Within rev-vdW-DF2, the titanium molybdenum aluminum carbide Ti2Mo2AlC3 (space group P3m1) is found to have a near-Fermi-level density of states (DOS, window half-width ≈ 0.4 eV) of 0.417 states/eV per atom.
Experiment gives undoped Sb2SeTe2 (alloy, R-3m) a band gap of 0.42 eV (98 K, FTIR). Within HSE06+D3(BJ), a neutral Se-on-Te antisite (site 3 of 3) in Sb2SeTe2 (space group P-1) (30-atom cell) is found to have a calculated widest band gap in the vicinity of the Fermi level of 0.540 eV and a calculated energy gap between occupied and unoccupied states of 0.540 eV.